| Compound | Space group | Case | Functional | WF [eV] | expt. |
|---|---|---|---|---|---|
| tetragonal V8N(210) surface | P42/mnm, tetragonal | terminated by V over 2 V (out of 3 V) and 2 V | DFT (r2SCAN) | 4.0 | - |
| orthorhombic iron disilicide(001) surface | - | terminated by 2 Si over 2 Fe | DFT (r2SCAN) | 4.8 | FeSi2 (Cmce): work function = 4.7 eV (film, ultraviolet photoelectron spectroscopy) |